{"formula": "HfGeO4", "sg": "Cmmm", "case": "(100) surface, 16.5 Å film", "xc": "PW91", "calculated VBM–CBM gap [eV]": 0.75}
{"formula": "PbWS4", "sg": "I4_1/a", "case": "(0 0 1) surface, 15.5 Å film", "xc": "PBEsol0", "calculated VBM–CBM gap [eV]": 2.00}
{"formula": "Zr2GaSb", "sg": "Amm2", "xc": "PBEsol", "calculated VBM–CBM gap [eV]": 0.00}
{"formula": "HgCd2S2Se", "sg": "P3m1", "xc": "PBE+D3(BJ)", "remark": "doubtful: so small a gap may close between the k-points", "calculated VBM–CBM gap [eV]": 0.04}
{"formula": "CaAl2Si2", "sg": "P-3m1", "case": "(11-20) surface, 4.1 Å film", "xc": "LDA", "calculated VBM–CBM gap [eV]": 0.68, "expt.": "bulk CaAl2Si2 (CaAl2Si2 type, P-3m1): band gap = 0 eV (a metal, no gap)"}
{"formula": "TiW", "sg": "Cmmm", "case": "(0 1 0) surface, 6.8 Å film", "xc": "r2SCAN", "calculated VBM–CBM gap [eV]": 0.00}
{"formula": "GST124", "sg": "R3m", "case": "sheet, 1 layer", "xc": "r2SCAN+rVV10", "calculated VBM–CBM gap [eV]": 0.50}
{"formula": "hafnium titanate", "sg": "P2_1/m", "case": "(0 1 0) surface, 3.8 Å film", "xc": "PBEsol+U", "calculated VBM–CBM gap [eV]": 4.37, "expt.": "HfTiO4 (orthorhombic, Pbcn): optical gap = 3.42 eV (film, annealed, indirect allowed transition, XPS Hf:Ti 0.38:0.62, optical absorption)"}
{"formula": "PbSiO4", "sg": "Pmn2_1", "case": "(1 0 0) surface, 7.5 Å film", "xc": "LDA", "calculated VBM–CBM gap [eV]": 0.00}
{"formula": "GaAlO3", "sg": "R32", "xc": "r2SCAN", "calculated VBM–CBM gap [eV]": 4.90, "expt.": "GaAlO3 (alloy, R-3c): band gap = 6.45 eV (film, XPS energy-loss onset)"}
{"formula": "α-GeSe", "sg": "Pnma", "xc": "PW91", "calculated VBM–CBM gap [eV]": 0.68, "expt.": "band gap = 1.0 eV (single crystal, optical absorption)"}
{"formula": "β-SbO2", "sg": "C2/c", "case": "(001) surface, 3.9 Å film", "xc": "PW91", "calculated VBM–CBM gap [eV]": 0.00, "expt.": "bulk SbO2 (Pna21): band gap = 3.26 eV (powder, UV-vis absorption at room temperature)"}
{"formula": "GaAlS3", "sg": "Cc", "case": "(010) surface, 12.8 Å film", "xc": "HSE06@PBE", "calculated VBM–CBM gap [eV]": 3.21}
{"formula": "Cd2InGa3O8", "sg": "R-3m", "xc": "HSE06@PBE", "calculated VBM–CBM gap [eV]": 2.87}
{"formula": "ZrWN2O2", "sg": "C2/m", "xc": "HSE06@PBE", "calculated VBM–CBM gap [eV]": 2.39}
{"formula": "LaCuSb2", "sg": "P4/nmm", "xc": "PBEsol", "calculated VBM–CBM gap [eV]": 0.00, "expt.": "band gap = 0 eV (a metal, no gap)"}
{"formula": "beta-nickel monoaluminide", "case": "(1 1 0) surface, 10.1 Å film", "xc": "PBE", "calculated VBM–CBM gap [eV]": 0.00, "expt.": "bulk NiAl (CsCl structure, Pm-3m): band gap = 0 eV (metallic, no gap)"}
{"formula": "Lu4MgHgS8", "sg": "F-43m", "xc": "PBE+D3(BJ)", "calculated VBM–CBM gap [eV]": 0.82}
{"formula": "zirconia", "sg": "P4_2/nmc", "case": "(1 0 0) surface, 7.2 Å film", "xc": "PBE", "calculated VBM–CBM gap [eV]": 3.44, "expt.": "bulk ZrO2 (tetragonal, P42/nmc): band gap = 5.8 eV"}
{"formula": "InGa2N3", "sg": "Imm2", "xc": "HSE06@PBE", "calculated VBM–CBM gap [eV]": 1.62}
{"formula": "GaAlAsSb", "sg": "P3m1", "case": "(11-20) surface, 8.5 Å film", "xc": "HSEsol", "calculated VBM–CBM gap [eV]": 1.73}
{"formula": "AgAl3", "sg": "C2/m", "case": "(0 0 1) surface, 9.6 Å film", "xc": "PBEsol", "calculated VBM–CBM gap [eV]": 0.00}
{"formula": "Al4In4Te2Se3S3", "sg": "P3m1", "xc": "HSE06@PBE", "calculated VBM–CBM gap [eV]": 0.74}
{"formula": "LuNi4P2", "sg": "P4_2/mnm", "case": "(0 0 1) surface, 8.9 Å film", "xc": "r2SCAN", "calculated VBM–CBM gap [eV]": 0.00, "expt.": "bulk LuNi4P2 (P42/mnm): band gap = 0 eV (a metal, no gap)"}